GGA-PBEsol run on LaAuSb2 (P4/nmm), (100) facet, 6.6 Å slab finished: calculated band-gap energy = 0.0 eV; vs observed: bulk LaAuSb2 (P4/nmm): band gap = 0 eV (a metal, no gap)
PW91 run on MoNiSi, thin (110)-oriented layer, ca. 10 Å thick, in the ordered crystal's own setting finished: magnetization M = 0.3 μB per atom
GGA-PBEsol run on palladium, (111) facet, 13.7 Å slab (remark: doubtful: it includes the strain energy of another functional's geometry) finished: specific surface energy = 1.7 J/m²; vs observed: Pd (fcc, Fm-3m): mean surface energy = 2.1 J/m²
GGA-PBE run on MgSnSiO5 (Amm2) finished: highest Γ-point phonon frequency of the simulation cell = 824.2 cm-1
GGA-PBEsol run on PdSeS (Pca2_1) finished: softest optical mode frequency at q = 0 (negative if unstable) = 37.88 cm-1
r2SCAN+D3(BJ) run on BiSbI6 (P312), two-dimensional (2D) nanosheet, thickness of 2 layers finished: cleaving energy = 0.2 J/m²
GGA-PBE run on SnGeSi (Ima2), (100) surface, 8.2 Å film, hydrogen-capped finished: E_vac − E_CBM = 3.6 eV
revPBE run on TiMoSe4, two-dimensional (2D) nanosheet finished: electron work function = 5.5 eV
GGA-PBEsol run on anti-CdCl2-type cesium oxide (R-3m), (11-20) facet, 18.6 Å slab finished: calculated direct gap E_g,dir = 0.948 eV; vs observed: bulk Cs2O (R-3m): smallest direct gap = 2.2 eV (powder, 4.2 K, optical absorption)
r2SCAN+D3(BJ) run on Bi3Sb3Se4S2 (P3m1), v_Se^{0} defect (site 1 of 4), 36-atom simulation cell (remark: doubtful) finished: density of states N(E) averaged over approximately E_F ± 0.4 eV = 0.205 states/eV per atom
TPSS run on Ru3PtO8 (Cmmm) (remark: doubtful: the average over energy may be far from the value at the Fermi level itself, and can even change the other way) finished: density of states N(E) averaged over approximately E_F ± 0.4 eV = 0.505 states/eV per atom
PBE+D3 run on Al5GaN6 (P31m), (10-10) facet, 4.7 Å slab finished: E_vac − E_CBM = 3.5 eV
GGA-PBE run on B3As2Sb (Imm2), (100) facet, 6.9 Å slab finished: E_vac − E_VBM = 5.1 eV
PBE+D3(BJ) run on ZnSiCS (R3m), two-dimensional (2D) nanosheet, 1-layer slab (remark: doubtful) finished: electron work function = 3.8 eV
GGA-PBE run on KSbSe2 (P2/c), (001) facet, 6.3 Å slab finished: E_vac − E_VBM = 4.9 eV
GGA-PBEsol run on TiMoN2 (P-3m1) finished: length of lattice vector a = 2.833 Å, c lattice constant = 5.530 Å